crystal & space group & case & experiment & functional & remark & result \\
\hline
antiperovskite PbLa3C & - & (211) surface & - & r²SCAN+rVV10 & - & vacuum work function 2.59 eV \\
MnHgTe3O12 & P2/c, monoclinic & - & - & r²SCAN+U & the magnetic order is undecided & largest site-resolved magnetic moment 2.59 μ_B; magnetization 0.15 T; magnetic energy difference ΔE = E_other − EFM (lowest-energy other order) 0.0 meV per magnetic atom \\
Al7Mg16Cu6Tl3Se32 & P-42m, tetragonal & - & - & r2SCAN & - & calculated band-gap energy (incl. SOC) 0.39 eV \\
EuMg3B8F32 & C2/m, monoclinic & - & - & r²SCAN+rVV10 & the magnetic order is undecided & largest site-resolved magnetic moment 6.78 μ_B; magnetization 0.16 T; magnetic energy difference ΔE = E_other − EFM (lowest-energy other order) 0.0 meV per magnetic atom \\
MgCaS2 & R-3m, rhombohedral & - & - & an estimate of Ce³⁺'s light (r²SCAN+U ΔSCF and a learned potential's force constants, scaled to measurement) & - & predicted energy of the 5d–4f luminescence of Ce³⁺ 2.53 eV \\
AlFe9 & P4/mmm, tetragonal & - & - & r2SCAN & - & calculated VBM–CBM gap 0.00 eV \\
WS2 & P31m, trigonal & - & WS2 (R3m): volume = 17.74 Å³/atom (diffraction) & r²SCAN+D4 & - & cell volume per atom 18.7 Å³/atom \\
Mn2AsTe & P-6m2, hexagonal & (10-10) surface, slab: large & - & the study of adsorption in BEEF-vdW (on RPBE's structures) & - & BEEF-vdW ensemble uncertainty in the O adsorption energy 0.38 eV \\